HfZrN₂ (No. 123); PBEsol; elastic stiffness constant C13: 114.9 GPa; elastic stiffness constant C33: 618.5 GPa; elastic stiffness constant C44: 122.4 GPa; polycrystalline Poisson's ratio ν (Hill average): 0.253; polycrystalline longitudinal sound velocity: 6.846 km s⁻¹; shear sound speed (polycrystalline): 3.936 km s⁻¹
Cd₂SeTe (No. 160), V_{Cd}× defect (next to 3 Se and 1 Te), 28-atom cell, from the pure elements; PET-OMat-S+D3(BJ) (machine-learned potential); defect formation energy: 2.6 eV
PtPb4 (P4/nbm), (101) surface, 4.4 Å film; PBEsol; density of electronic states g(E) within roughly 0.2 eV on either side of the Fermi level: 0.531 states/eV per atom
Hf₂Nb₂C₂PN (No. 139); vdW-DF-cx (remark: doubtful: the cell and its end members may not have kept one structure); ΔE_mix vs. P4/mmm HfNbCN and P4/mmm HfNbCP: 56.92 meV per atom
TiNbB₄ (No. 191), V_{Nb}× defect, 24-atom cell; r2SCAN; mean outward NN displacement Δr around the defect: -0.038 Å; largest host-atom relaxation distance: 0.040 Å
zinc-blende InP (F-43m), (110) surface, 8.4 Å film; LDA; IP: 5.4 eV; vs observed: ionisation energy 5.85 eV ((110) face, photoemission)
SnSiO₄ (No. 65), Bi_{Sn} defect, under +1% of biaxial strain in the (001) plane ({001} on the underlying tetragonal axes), 1 in 4; PBEsol; theoretical largest energy gap near the Fermi level: 0.931 eV; theoretical electronic gap between occupied and empty levels: 0.000 eV
WMoGeSi₃ (No. 38), W_{Mo}× defect, 36-atom cell, from the pure elements; PBEsol; defect formation energy: 0.5 eV
3R-NbSe₂ (No. 160), 2D form, 3 layers; LDA; density of electronic states g(E) within roughly 0.2 eV on either side of the Fermi level: 0.894 states/eV per atom
Hf₂NbN₃(001) slab (No. 71), 4.7 Å film; revPBE (remark: doubtful: it includes the strain energy of another functional's geometry); surface energy σ: 2.6 J m-2
ScBiSb₂Te₆ (No. 8); LDA (remark: doubtful: it includes the strain energy of another functional's geometry); enthalpy of formation: -0.4 eV per atom
BiSbSeTe2 (C2/m); PET-OMat-S+D3(BJ) (machine-learned potential); enthalpy of formation: -0.3 eV per atom
IrGe, film, in (001) orientation,, about 9 Å thick, with Pb for the outermost Ge; rSCAN; electron work function: 4.4 eV
Sn₂GeSi(112̄0) slab (No. 160), 6.4 Å film, hydrogen-capped; PBEsol; IP: 4.7 eV
InGa₃TeSe₃ (No. 156), P_{Te} defect, under -0.75% of biaxial strain in the (0001) plane (on the ordered crystal's own axes), 1 in 4; PBE+D3(BJ); lattice parameter along the a axis: 3.883 Å; lattice parameter c: 16.13 Å; mean dopant–neighbour distance over the 3 closest atoms: 2.319 Å; relative change in mean atomic volume: -2.285 %
β-brass (CuZn); PBEsol; density of electronic states g(E) within roughly 0.2 eV on either side of the Fermi level: 0.253 states/eV per atom; mean Fermi speed: 12.80 10⁵ m/s